{"formula": "SrCaNI", "sg": "P63mc", "xc": "r²SCAN+D3(BJ)", "mean atomic volume [Å³ per atom]": 24}
{"formula": "YScCu2O4", "sg": "P-3m1", "case": "-1.2% biaxial strain in the (0001) plane", "xc": "r2SCAN", "mean atomic volume [Å³ per atom]": 14}
{"formula": "Cd3SbBr3", "sg": "Pm", "xc": "HSE06", "mean atomic volume [Å³ per atom]": 39}
{"formula": "BaIr2In9", "sg": "P6/mmm", "xc": "PBEsol", "mean atomic volume [Å³ per atom]": 24, "measured": "volume 24.16 Å³/atom (293 K, diffraction)"}
{"formula": "MgCd2HgS4", "sg": "I-42m", "case": "-0.8% uniaxial strain parallel to [100]", "xc": "PBEsol", "mean atomic volume [Å³ per atom]": 24}
{"formula": "antiperovskite Sr3GeO", "sg": "Pnma", "case": "+1.2% uniaxial strain parallel to [010]", "xc": "PET-OMat-S+D3(BJ) (machine-learned potential)", "mean atomic volume [Å³ per atom]": 26, "measured": "unstrained Sr3GeO (Pnma): volume 25.73 Å³/atom (diffraction)"}
{"formula": "Cu2PbTe3", "sg": "Imm2", "xc": "r2SCAN", "mean atomic volume [Å³ per atom]": 30}
{"formula": "RuCuZn2", "sg": "Pm-3m", "xc": "MACE-MPA-0 (machine-learned potential)", "mean atomic volume [Å³ per atom]": 13}
{"formula": "Sr2LuSbO6", "sg": "C2/m", "xc": "r2SCAN", "mean atomic volume [Å³ per atom]": 14}
{"formula": "ZrRhGa", "sg": "P-62m", "xc": "vdW-DF-C09", "mean atomic volume [Å³ per atom]": 17}
{"formula": "TaP", "sg": "I41md", "case": "-0.8% uniaxial strain parallel to [110]", "xc": "HISS+SOC", "mean atomic volume [Å³ per atom]": 15}
{"formula": "SrHSeBr", "sg": "P63mc", "xc": "r²SCANh", "mean atomic volume [Å³ per atom]": 28}
{"formula": "Rb2OsRuF12", "sg": "C2", "xc": "PBEsol", "mean atomic volume [Å³ per atom]": 21}
{"formula": "TiVN2", "sg": "R-3m", "case": "biaxially strained by -2.25% in the (0001) plane", "xc": "PBEsol", "mean atomic volume [Å³ per atom]": 9}
{"formula": "SrPdGa", "sg": "P-62m", "xc": "r2SCAN", "mean atomic volume [Å³ per atom]": 22}
{"formula": "Cs2Ag2HfSe4", "sg": "C222", "xc": "PBEsol", "mean atomic volume [Å³ per atom]": 30}
{"formula": "C6H8N2O2", "sg": "P21/c", "xc": "r²SCAN+D4", "mean atomic volume [Å³ per atom]": 8, "measured": "volume 9.31 Å³/atom (293 K, diffraction)"}
{"formula": "Sr2IrO4", "sg": "P2/m", "xc": "SevenNet-0 (machine-learned potential)", "mean atomic volume [Å³ per atom]": 17, "measured": "Sr2IrO4 (I41/acd): volume 13.89 Å³/atom (diffraction)"}
{"formula": "zircon-type HfSiO4", "xc": "r²SCAN-L", "mean atomic volume [Å³ per atom]": 11, "measured": "volume 10.73 Å³/atom (diffraction)"}
{"formula": "Au4Ag2Cd3", "sg": "C2/m", "xc": "r2SCAN", "mean atomic volume [Å³ per atom]": 19}
{"formula": "Pb4Se3Te", "sg": "R3m", "xc": "PET-MAD-S 1.6 (machine-learned potential)", "mean atomic volume [Å³ per atom]": 41}
{"formula": "WP", "sg": "P63/mmc", "xc": "PBEsol", "mean atomic volume [Å³ per atom]": 14, "measured": "WP (Pnma): volume 14.39 Å³/atom (diffraction)"}
{"formula": "Ni9AlSn2", "sg": "P4/mmm", "xc": "N12", "mean atomic volume [Å³ per atom]": 12}
{"formula": "Al3Co", "sg": "Immm", "xc": "MACE-MPA-0 (machine-learned potential)", "mean atomic volume [Å³ per atom]": 15}